PET-OMAD-S (machine-learned potential) gives orthorhombic IrMg2Ca [Cmcm] ((001) plane strained biaxially by +1%) an energy difference ΔE with respect to the unstrained lattice of 0.633 meV per atom and an average in-plane stress (σ_xx + σ_yy)/2 (tensile > 0) of 0.688 GPa.

r²SCAN gives tetragonal NbSrPO2 [P4/mmm] a volume per atom of 16.6 Å³ per atom.

MACE-MPA-0 (machine-learned potential) predicts that orthorhombic SnGe2O4 [Pmc21] has a lowest zone-center optical phonon frequency (negative if imaginary) of 50.33 cm-1.

r2SCAN+D3(BJ) gives monoclinic Ti2Hf3S5Se5 [Cm] ((010) plane strained biaxially by -3%) a unit-cell edge length a of 13.28 Å, a lattice constant b of 3.645 Å, a c of 13.38 Å, a density ρ of 6.085 g/cm^3, an average nearest-neighbor distance of 2.485 Å and a shortest Se nearest-neighbour distance of 2.469 Å.

PBEsol gives tetragonal TlAu4Ca5 [P4/mmm] a DOS near E_F (about ±0.2 eV) of 0.633 states/eV per atom.

PBEsol predicts that TaNbN2 [Pm] (Pm order with 42% unlike pairs) has a volume per atom of 11.2 Å³ per atom.

PBEsol+D3 predicts that MgCd2S3 [P3m1] has a calculated lowest direct band-gap energy E_dir of 1.720 eV.

HSE06+D3 predicts that C6H4ClNO2 [P-1] (at 3 GPa) has a distance from carbon to the furthest atom in its first coordination sphere of 1.466 Å and a volume change of -14.08 %.

PBEsol gives Lu3Co2Zn [P4/mmm] a compression modulus of 95 GPa.

MACE-MPA-0 (machine-learned potential) gives hexagonal Ni5Si [P-62m] an E_f of -0.26 eV atom⁻¹.

PBEsol predicts that monoclinic Zn2SrRb2S4 [C2/m] (remark: doubtful) has a directionally averaged hole effective mass (harmonic mean) of 0.943 m₀.

r²SCAN predicts that tetragonal AlCoFe [I4mm] (in the FeCoGa lattice) has a total magnetic moment per atom of 1.39 μB per atom.

PET-OMat-S (machine-learned potential) gives EuHg [R-3m] (remark: doubtful: it relaxed to a cell whose proportions differ from the given one's by over 8%) a volume per atom of 34.7 Å³ per atom. When EuHg (Pm-3m) is measured, the volume is 29.21 Å³/atom (diffraction).

HSE06 predicts that SrMg2Au2Al2 [R-3m] has a DOS near E_F (about ±0.2 eV) of 0.435 states/eV per atom.

r²SCAN gives Sc2PtAl4Si2 [I4/mmm] an E_f of -0.71 eV atom⁻¹.

TM predicts that Y3PtCd2 [P-3m1] (remark: doubtful: it includes the strain energy of another functional's geometry) has an E_f of -0.56 eV atom⁻¹.